Simulation summary

Ba4O12Sn2TiZr [I4/mmm] by MACE-MPA-0 (machine-learned potential) -> atomic volume 14 Å^3/atom
H6PrY [P4/mmm] by DFT-PBE -> atomic volume 9 Å^3/atom
C4HfMoZr2 [Cm] by DFT-PBE -> atomic volume 12 Å^3/atom
CoO2Pt delafossite by PET-MAD-S 1.6 (machine-learned potential) -> atomic volume 10 Å^3/atom
fcc calcium by PET-OMat-S (machine-learned potential) -> atomic volume 42 Å^3/atom [experiment: volume = 43.63 Å³/atom (299 K, diffraction)]
Cu2Ni3 [I4/mmm] by EAM (force field) -> atomic volume 11 Å^3/atom
AlFeCoNi [I4/mmm] by EAM (force field) -> atomic volume 12 Å^3/atom
In2Ga2AlAs5 [R3m] by DFT-PBE -> atomic volume 26 Å^3/atom